Simulation summary

pyrochlore Pb2Ta2O7 (space group Fd-3m); MACE-MPA-0 (machine-learned potential); bulk modulus 170 GPa
Ti4W5 (space group P-3m1); PET-OMAD-S (machine-learned potential); bulk modulus 186 GPa
L10 FePt (space group P4/mmm); DFT (PBEsol); bulk modulus 233 GPa [experimental value: FePt (L1_0 tetragonal, P4/mmm): bulk modulus 231 GPa (300 K, high-pressure synchrotron powder XRD)]
ZrTa3Si2C6 (space group P3m1); PET-OMAD-S (machine-learned potential); bulk modulus 197 GPa
Zr5W4 (space group I4/mmm); PET-OMAD-S (machine-learned potential); bulk modulus 128 GPa
Ni7Ga (space group I4/mmm); r2SCAN meta-GGA (remark: doubtful); bulk modulus 206 GPa
LaCoSnN (space group P4/nmm); MACE-MPA-0 (machine-learned potential); bulk modulus 97 GPa
CoNi3Mn2 (space group P3m1); MACE-MPA-0 (machine-learned potential); bulk modulus 173 GPa